{"formula": "CuLiO", "sg": "I4/mmm, tetragonal", "xc": "PBE", "lowest optical phonon at the zone centre (negative if imaginary) [cm⁻¹]": 93.30}
{"formula": "Ti2CGe MAX phase", "sg": "P6_3/mmc, hexagonal", "case": "-1.5% strain applied along the [0001] axis", "xc": "PBEsol", "calculated band gap [eV]": 0.00, "observed": "unstrained Ti2CGe (P63/mmc): band gap 0 eV (a metal, no gap)"}
{"formula": "zinc-blende ZnS", "sg": "F-43m", "case": "+2% uniaxial strain along [111]", "xc": "Stillinger-Weber (force field)", "lowest optical phonon at the zone centre (negative if imaginary) [cm⁻¹]": 468.6}
{"formula": "Ti2CaBaO6", "sg": "P4/mmm, tetragonal", "case": "[110]–[001] shear strain: +5.4%", "xc": "RPBE", "mean electron mass [m_e]": 0.60}